Calculated properties

Compound & Space group & System & Method & Remark & Result & experiment \\
\hline
C3H6N10O3 & P1 & - & r2SCAN+D3(BJ) & doubtful & a 3.979 angstrom; longest O–X distance (X = first-shell neighbor) 1.270 angstrom & a = 3.994, b = 6.999, c = 7.979 Å (single crystal, 296 K, single-crystal XRD, on the paper's own axes) \\
Pb2FeSbO6 & Fm-3m & - & PBEsol & not the ground state & net magnetic moment μ 0.5 Bohr magnetons per atom & - \\
monoclinic BaV3O8 & C2/m, #12 & (001) plane strained biaxially by +2%, remaining dimensions unchanged & PBEsol & - & net magnetic moment μ 0.1 Bohr magnetons per atom & - \\
tetragonal CoPt3Al2 & P4mm, #99 & - & PBEsol & doubtful & spin polarisation near the Fermi level -33.11 %; largest atomic spin magnetic moment 0.544 Bohr magnetons & - \\
monoclinic K3MgZn2Sb3O12 & C2, #5 & - & SevenNet-l3i5 (machine-learned potential) & - & volume per atom 20 Å^3/atom & - \\
trigonal Ce2HfO6 & P-3m1, #164 & ε_[0001] = -1%, uniaxial & B3LYP & - & calculated band gap Eg 3.4 eV & - \\
tetragonal K3Ca2F7 & I4/mmm, #139 & - & r2SCAN & doubtful & direction-averaged hole mass mh (harmonic mean) 6.459 m₀ & - \\
hexagonal AlP5N5As & P-6m2, #187 & - & r2SCAN+D3(BJ) & - & volume per atom 14 Å^3/atom & - \\
hexagonal Ti6Cd2P & P-62m, #189 & - & PET-OMat-S (machine-learned potential) & - & formation enthalpy -0.3 eV atom⁻¹ & - \\
tetragonal Ru2NiAl2 & I4mm, #107 & - & WC & - & near-Fermi-level density of states (DOS, window half-width ≈ 0.2 eV) 1.103 states/eV per atom & - \\
trigonal Ag2Au & P-3m1, #164 & - & RPA@PBEsol & doubtful: it includes the strain energy of another functional's geometry & formation enthalpy 0.0 eV atom⁻¹ & - \\
cubic NaPrRuH6 & F-43m, #216 & - & r2SCAN & - & volume per atom 10 Å^3/atom & - \\
Cs2KMoF6 & Fm-3m & - & PBEsol & - & volume per atom 19 Å^3/atom & - \\
Y2RePt3Si4 & P-4m2 & - & PBEsol & - & a 4.150 angstrom; length of lattice vector c 9.781 angstrom; density 10.46 g/cm3; average distance from each atom to its closest neighbor 2.560 angstrom & - \\
tetrataenite (NiFe) & - & +4.5% shear deformation between [001] and [110] & r2SCAN+SOC & - & net magnetic moment μ 1.7 Bohr magnetons per atom & unstrained Fe0.5Ni0.5 (alloy, Fm-3m): saturation moment per atom 1.56 μB (single crystal, 300 K, disordered, volume magnetization) \\
cubic NbO & Pm-3m, #221 & +4.5% shear deformation between [001] and [110] & SCAN & - & near-Fermi-level density of states (DOS, window half-width ≈ 0.2 eV) 0.338 states/eV per atom; elastic strain energy 9.149 meV per atom; shearing stress (τ) 5.298 GPa & - \\
orthorhombic Ti2VReS8 & Imm2, #44 & - & LDA & - & calculated band gap Eg 0.0 eV & - \\
triclinic C17H22B10 & P-1, #2 & at 1 GPa & HSE06+D3 & - & calculated band gap Eg 2.6 eV & - \\
tetragonal In2PSb & P-4m2, #115 & at 4.5 GPa & PBEsol & - & near-Fermi-level density of states (DOS, window half-width ≈ 0.2 eV) 0.372 states/eV per atom; mean Fermi velocity ⟨vF⟩ 10.18 10⁵ m/s & - \\
MgMnNi2N & P4/mmm & - & PBEsol & doubtful & formation enthalpy -0.3 eV atom⁻¹ & - \\
monoclinic LuZrFeGe2 & C2/m, #12 & - & MACE-MPA-0 (machine-learned potential) & - & formation enthalpy -0.7 eV atom⁻¹ & - \\
NaAuS2 & Cmcm & - & HSE06 & - & density 4.519 g/cm3; average distance from each atom to its closest neighbor 2.502 angstrom; a 4.636 angstrom; lattice parameter b 13.12 angstrom; length of lattice vector c 6.866 angstrom; mean distance d_avg of the 8 nearest atoms from the Na site 3.110 angstrom & - \\
rhombohedral Co2Cu5Al & R-3m, #166 & - & SOGGA & doubtful: it includes the strain energy of another functional's geometry & formation enthalpy 0.1 eV atom⁻¹ & - \\
rhombohedral Co2CuSi2 & R3m, #160 & - & PET-OMat-S (machine-learned potential) & - & second-order elastic constant C44 48.80 GPa; νH 0.378; longitudinal sound speed in the polycrystalline material 5.796 km/s; polycrystalline shear wave velocity 2.566 km/s; Debye temperature from elastic wave velocities 384.9 K & - \\